AgSeO₃ (P2₁/m), +4.5% equibiaxial strain in (001)
functional: AM05
calculated Eg^dir: 0.914 eV

BiSb₃O₈ (C2), +1% equibiaxial strain in (001)
functional: hybrid DFT (HSE06)
calculated Eg^dir: 3.790 eV

LaSeF (R3̄m), keeping the LaSF lattice
functional: hybrid DFT (HSE06)
calculated Eg^dir: 3.593 eV
observed: unstrained LaSeF (P4/nmm): band gap 2.2 eV

Pb5S4Te (C2/m)
functional: HSEsol
calculated Eg^dir: 0.752 eV

YMoN₃ (yttrium molybdenum nitride) (Ama2), +1.5% equibiaxial strain in (010)
functional: WC
calculated Eg^dir: 1.115 eV

Al₃GaC₂O₂ (Fmm2), uniaxially strained by -1.6% along [010]
functional: DFT (PBEsol)
calculated Eg^dir: 1.152 eV

Cd₃PBrI₂ (Pm)
functional: DSH
calculated Eg^dir: 2.859 eV

HfSnO4 (Cmmm), +1% biaxial strain in the (001) plane
functional: hybrid DFT (HSE06)
calculated Eg^dir: 4.026 eV

Na3Ag2AuCl6 (C2/m)
functional: hybrid DFT (HSE06)
calculated Eg^dir: 4.573 eV

LiCdPSe₄ (I4̄)
functional: WC
calculated Eg^dir: 1.994 eV

Cd₂Zn₃SSe₄ (R3m)
functional: vdW-DF2
calculated Eg^dir: 0.827 eV

La₂O₃ (lanthanum oxide) (Pnma)
functional: HISS
calculated Eg^dir: 4.742 eV
observed: La2O3 (C-form, Ia-3): optical gap 5.6 eV (film, onset of strong absorption, UV absorption edge)

Ba₃Ti₂S₇ (barium titanium sulfide) (I4/mmm), under 0.5 GPa
functional: hybrid DFT (HSE06)
remark: doubtful
calculated Eg^dir: 0.778 eV

Mg2Cd5S7 (R3m)
functional: mTASK
calculated Eg^dir: 3.355 eV

BaSrSe₂O₆ (R3̄), uniaxially strained by +0.5% along [11̄00]
functional: DFT (r2SCAN)
calculated Eg^dir: 4.995 eV

Sr₄ZnCdBi₄ intermetallic (Cm), (001) biaxial strain, ε∥ = +3.6%, ε⊥ = 0
functional: DFT (r2SCAN)
calculated Eg^dir: 0.281 eV

Hg₃ZnS₂Se₂ (Cmm2)
functional: B1WC
calculated Eg^dir: 0.614 eV

GeAs2Te4 (R-3m)
functional: HLE17
calculated Eg^dir: 0.517 eV

AgRhS₂ (silver rhodium sulfide) (R3̄m)
functional: DFT (PBEsol)
calculated Eg^dir: 0.897 eV

Sr4O3 (P-43m)
functional: DFT (r2SCAN)
calculated Eg^dir: 0.912 eV

gamma-Ge₃N₄ (Fd3̄m), ε = +2% along [001], all other strain components zero
functional: rMS-RPBEl
calculated Eg^dir: 1.937 eV

HgSc₄Sb₄S (R3m)
functional: WC
calculated Eg^dir: 0.771 eV

InGeAsS (P3m1)
functional: CAM-B3LYP
calculated Eg^dir: 3.486 eV

Ba₂CaS₃ (barium calcium sulfide) (Immm)
functional: DFT (r2SCAN)
calculated Eg^dir: 2.673 eV